{"compound": "Os2VAl", "space_group": "P4/mmm", "method": "DFT-r2SCAN", "ρ [g/cm³]": 14.12, "formation energy with respect to competing phases [meV/atom]": 59, "E_coh [eV atom⁻¹]": 6.64, "electronic DOS g(EF) [per eV per atom]": 0.30}
{"compound": "LaNbO4", "space_group": "I41/a", "method": "DFT-HSE06", "calculated Eg [eV]": 5.9, "experiment": "LaNbO4 (monoclinic fergusonite, C2/c): band gap 4.35 eV (powder, UV-vis diffuse reflectance)"}
{"compound": "Cs2Co3F12", "space_group": "C2/m", "method": "r2SCAN+U", "remark": "the magnetic order is undecided", "highest magnetic moment on any atom [Bohr magnetons]": 3.03, "volume magnetization μ0M [T]": 0.04, "energy by which FM order is favored over the best competing order [meV per magnetic atom]": -5}
{"compound": "MnAs3", "space_group": "Im-3", "method": "DFT-r2SCAN", "ΔEf [eV atom⁻¹]": -0.2}
{"compound": "AuIn3Sb2Te2", "space_group": "P-4m2", "method": "r2SCAN+rVV10", "B0 [GPa]": 48}
{"compound": "SrEuAuAs", "space_group": "F-43m", "method": "DFT-PBE", "ΔEf [eV atom⁻¹]": -1.0}
{"compound": "LaOI", "space_group": "P4/nmm", "method": "r2SCAN+rVV10", "ρ [g/cm³]": 5.94, "formation energy with respect to competing phases [meV/atom]": -183, "E_coh [eV atom⁻¹]": 5.95}
{"compound": "Ba3TiO5", "space_group": "I4/mcm", "method": "GW (G0W0 from r2SCAN)", "calculated Eg [eV]": 4.8}
{"compound": "Mg2Pt", "space_group": "I4/mcm", "method": "DFT-PBE", "ΔEf [eV atom⁻¹]": -0.7, "experiment": "formation enthalpy -195.6 kJ/mol (powder, 298 K, solution calorimetry in tin)"}
{"compound": "FeNi2Pt", "space_group": "P42/mmc", "method": "r2SCAN+rVV10", "highest magnetic moment on any atom [Bohr magnetons]": 3.34, "volume magnetization μ0M [T]": 1.27, "Fermi-level spin polarization magnitude [%]": 53, "energy by which FM order is favored over the best competing order [meV per magnetic atom]": 89}
{"compound": "NaCuCl3", "space_group": "Pnma", "system": "element: Cu", "method": "PBEsol+U+V", "average U value from linear response theory [eV]": 8.52, "metal–ligand Hubbard ⟨V⟩ (LR) [eV]": 0.31, "d-orbital contribution to the valence band maximum from PBEsol+U+V [%]": 3}
{"compound": "Sr2ZnTeO6", "space_group": "Fm-3m", "method": "DFT-r2SCAN", "magnetic moment [Bohr magnetons per atom]": 0.0}
{"compound": "K2TlPaTe4", "space_group": "I-42m", "method": "DFT-HSE06", "calculated Eg [eV]": 1.3}
{"compound": "FeHfF6", "space_group": "Immm", "method": "a test of r2SCAN+U's magnetic order (no splitting calculated)", "average altermagnetic spin splitting (HSE06) [eV]": 0.000}
{"compound": "BeCr2Se4", "space_group": "Fd-3m", "method": "a test of r2SCAN's magnetic order (no splitting calculated)", "average altermagnetic spin splitting (HSE06) [eV]": 0.000}
{"compound": "GdHg", "space_group": "Pm-3m", "method": "DFT-r2SCAN", "ρ [g/cm³]": 11.45, "E_coh [eV atom⁻¹]": 2.79, "electronic DOS g(EF) [per eV per atom]": 0.67}
{"compound": "Li2CoF4", "space_group": "Imma", "method": "r2SCAN+U", "highest magnetic moment on any atom [Bohr magnetons]": 2.62, "volume magnetization μ0M [T]": 0.00, "energy by which FM order is favored over the best competing order [meV per magnetic atom]": 0.0}
{"compound": "Fe3Co4Cu", "space_group": "Im-3m", "method": "DFT-r2SCAN", "ρ [g/cm³]": 8.56, "formation energy with respect to competing phases [meV/atom]": 82, "E_coh [eV atom⁻¹]": 4.68, "electronic DOS g(EF) [per eV per atom]": 0.40}
{"compound": "Be2MnI6", "space_group": "C2/m", "method": "r2SCAN+U+rVV10", "ρ [g/cm³]": 4.81, "formation energy with respect to competing phases [meV/atom]": 66}
{"compound": "CsCrCl3", "space_group": "I4/mcm", "method": "r2SCAN+U+rVV10", "ΔEf [eV atom⁻¹]": -1.8}
{"compound": "Pt2SnS6", "space_group": "P-31m", "method": "HSE06+D3", "calculated Eg^dir [eV]": 1.77, "ρ [g/cm³]": 6.63}
{"compound": "LiAlVF6", "space_group": "P42nm", "method": "r2SCAN+U", "remark": "the magnetic order is undecided", "magnetic moment [Bohr magnetons per atom]": 0.0}
{"compound": "LiBH4", "space_group": "P31c", "method": "DFT-r2SCAN", "atomic volume [Å3/atom]": 8}
{"compound": "Zn3SiSb2Te2", "space_group": "P-4m2", "method": "r2SCANh", "magnetic moment [Bohr magnetons per atom]": 0.0}
{"compound": "YHg2", "space_group": "I4/mmm", "method": "DFT-r2SCAN", "highest magnetic moment on any atom [Bohr magnetons]": 0.15, "volume magnetization μ0M [T]": 0.04, "Fermi-level spin polarization magnitude [%]": 22, "energy by which FM order is favored over the best competing order [meV per magnetic atom]": 12.8}
{"compound": "ScMgGe", "space_group": "P4/nmm", "method": "DFT-r2SCAN", "highest magnetic moment on any atom [Bohr magnetons]": 0.33, "volume magnetization μ0M [T]": 0.16, "Fermi-level spin polarization magnitude [%]": 8, "energy by which FM order is favored over the best competing order [meV per magnetic atom]": 9}
{"compound": "EuBi2O4Cl", "space_group": "P4/mmm", "method": "r2SCAN+rVV10", "ρ [g/cm³]": 8.29, "formation energy with respect to competing phases [meV/atom]": -100, "E_coh [eV atom⁻¹]": 4.62}
{"compound": "Li2ScVSn2", "space_group": "P-3m1", "method": "DFT-r2SCAN", "B0 [GPa]": 63}
{"compound": "Fe2SiO4F", "space_group": "C2/c", "method": "a study of an altermagnet's splitting in HSE06 (with r2SCAN+U's k-mesh correction)", "remark": "from a coarse k-mesh", "average altermagnetic spin splitting (HSE06) [eV]": 0.391}
{"compound": "TlYSe2", "space_group": "P63/mmc", "method": "DFT (LDA)", "ΔEf [eV atom⁻¹]": -1.3}
{"compound": "K4BeSb2", "space_group": "R-3m", "method": "r2SCAN+rVV10", "magnetic moment [Bohr magnetons per atom]": 0.0}
{"compound": "RaTiO3", "space_group": "P4mm", "method": "r2SCANh", "ΔEf [eV atom⁻¹]": -3.3}